Computed values

calcium zirconium trioxide in R-3 / hybrid DFT (HSE06) / atomic volume 14 Å3/atom; vs observed: CaZrO3 (Pm-3m): volume = 12.99 Å³/atom (diffraction)
AcMg9Ag2 in I41/amd / DFT (r2SCAN) / atomic volume 23 Å3/atom
dicadmium stannate in R-3 / DFT (r2SCAN) / atomic volume 15 Å3/atom; vs observed: Cd2SnO4 (Pbam): volume = 12.51 Å³/atom (diffraction)
PZN in Cm / DFT (r2SCAN) / atomic volume 14 Å3/atom
Pd5Sn7 in C2 / DFT (r2SCAN) / atomic volume 21 Å3/atom
TmPt3 in Pm-3m / DFT (r2SCAN) / atomic volume 17 Å3/atom; vs observed: volume = 16.48 Å³/atom (diffraction)
In2SnO5 in Cmcm / hybrid DFT (HSE06) / atomic volume 14 Å3/atom
HoSc(BO3)2 in R-3 / hybrid DFT (HSE06) / atomic volume 11 Å3/atom
Hg3In2Se3S3 in R3 / r²SCAN+rVV10 / atomic volume 28 Å3/atom
PbSn15S32 in R-3m / r²SCANh / atomic volume 24 Å3/atom
1T-nickel ditelluride in P-3m1 / optB86b-vdW / atomic volume 23 Å3/atom; vs observed: volume = 22.94 Å³/atom (diffraction)
In31RuTe16Se32 in Cm / r²SCAN+rVV10 / atomic volume 34 Å3/atom
Sm2C2Te in C2/m / hybrid DFT (HSE06) / atomic volume 21 Å3/atom
ZnGeAsP in Cc / r²SCAN+rVV10 / atomic volume 21 Å3/atom
Zn16Hf7ZrO32 in C2/m / r²SCANh / atomic volume 13 Å3/atom
MgBe2As2 in P-3m1 / r²SCAN+rVV10 / atomic volume 16 Å3/atom
Ti15SiO32 in P1 / DFT (r2SCAN) / atomic volume 10 Å3/atom
AgMn4O8 in Cm / hybrid DFT (HSE06) / atomic volume 11 Å3/atom
WAl5 in P6322 / DFT (r2SCAN) / atomic volume 15 Å3/atom
Sr2GaSnN in P21/m / r²SCAN+rVV10 / atomic volume 25 Å3/atom
Ge2Te3 in C2/c / r²SCAN+rVV10 / atomic volume 33 Å3/atom
Al31Si in Pm-3m / DFT (r2SCAN) / atomic volume 16 Å3/atom
Cs2PtC2 in P-3m1 / DFT (r2SCAN) / atomic volume 29 Å3/atom; vs observed: volume = 28.71 Å³/atom (diffraction)
ZrPtAl in P-62m / r²SCAN+rVV10 / atomic volume 18 Å3/atom
Fe3PdAs8 in P2/m / DFT (r2SCAN) / atomic volume 16 Å3/atom
Sr2Cu3 in Cmcm / DFT (r2SCAN) / atomic volume 25 Å3/atom
Al2SnO5 in C2/c / r²SCAN+rVV10 / atomic volume 10 Å3/atom
CaY2Ge4O12 in Cmme / DFT (r2SCAN) / atomic volume 13 Å3/atom
sodium hexafluorobismuthate in R-3 / r²SCAN+rVV10 / atomic volume 15 Å3/atom; vs observed: volume = 16.36 Å³/atom (diffraction)
RbGe26Te27 in Fm-3m, no spin / HSEsol / atomic volume 26 Å3/atom
CaLaPt2 in Amm2 / DFT (r2SCAN) / atomic volume 24 Å3/atom
Ta2Pt3Se8 in Pbam / r²SCAN+rVV10 / atomic volume 22 Å3/atom